Lattice constant c: calculated and measured

Hf3AlC2 MAX phase (P63/mmc): calculated: r²SCAN 19.6 Å | lab: 19.66 Å
delta-Al3Ni2 (P-3m1): calculated: r²SCAN 4.863 Å; GGA-PBE 4.906 Å; GGA-PBEsol 4.872 Å | lab: 4.897 Å (D5_13); 4.9 Å (Ni2Al3 type); 4.9 Å; 4.89 Å (D5_13)
LaNiO3 (R-3c): calculated: PBE+U 13.14 Å; r²SCAN 13.08 Å; GGA-PBE 13.11 Å; GGA-PBEsol 12.94 Å | lab: 13.101 Å (trigonal); 13.157 Å (295 K, X-ray powder diffraction); 13.19 Å (X-ray powder diffraction); 13.146 Å (rhombohedral perovskite)
Mo6Co7 (R-3m): calculated: r²SCAN 25.56 Å; GGA-PBEsol 25.13 Å | lab: 25.65 Å (rhombohedral)
Ba2H3I (P-3m1): calculated: HSE 8.09 Å; r²SCAN 8.087 Å | lab: 8.118 Å (single crystal, single-crystal X-ray diffraction)
BaCd11 (I41/amd): calculated: r²SCAN 7.795 Å | lab: 7.74 Å (tetragonal)
Eu2PBr (R-3m): calculated: GGA-PBEsol 20.91 Å | lab: 21.9 Å (anti-NaFeO2 type)
wurtzite H4NF: calculated: GGA-PBE 7.214 Å; HSE 7.168 Å; r²SCAN 7.13 Å; LDA 7.038 Å; GGA-PBEsol 7.146 Å | lab: 7.173 Å (wurtzite (B4)); 7.158 Å (diffraction); 7.165 Å (wurtzite, 298 K); 7.163 Å (wurtzite, X-ray diffraction)
LiAuSn (P63/mmc): calculated: r²SCAN 6.093 Å; GGA-PBE 6.144 Å | lab: 6.037 Å (X-ray diffraction)
TbNi2B2C (I4/mmm): calculated: GGA-PBEsol 10.31 Å | lab: 10.448 Å (diffraction)
LaAuSn (P63mc): calculated: GGA-PBEsol 7.746 Å; r²SCAN 8.065 Å | lab: 7.863 Å (LiGaGe-type hexagonal, single crystal, 296 K, single-crystal XRD)
ScFe4Si2 (P42/mnm): calculated: GGA-PBE 3.761 Å; GGA-PBEsol 3.704 Å | lab: 3.796 Å (ZrFe4Si2 type, X-ray diffraction)
InAsF6 (R-3): calculated: HSE 7.821 Å; r²SCAN 7.564 Å | lab: 7.9 Å (powder X-ray diffraction); 7.746 Å (single crystal, 200 K, single-crystal X-ray diffraction)
NaMnFeF6 (P321): calculated: PBE+U 5.08 Å | lab: 4.995 Å (trigonal); 4.962 Å (2 K, neutron powder diffraction)
Zn2In2O5 (P63/mmc): calculated: GGA-PBE 23.16 Å; GGA-PBEsol 22.75 Å | lab: 23.15 Å ((1,2)-type)
tetragonal YSF: calculated: HSE 6.818 Å; GGA-PBEsol 6.772 Å; r²SCAN 6.82 Å | lab: 6.8 Å (α (PbFCl type), X-ray powder diffraction)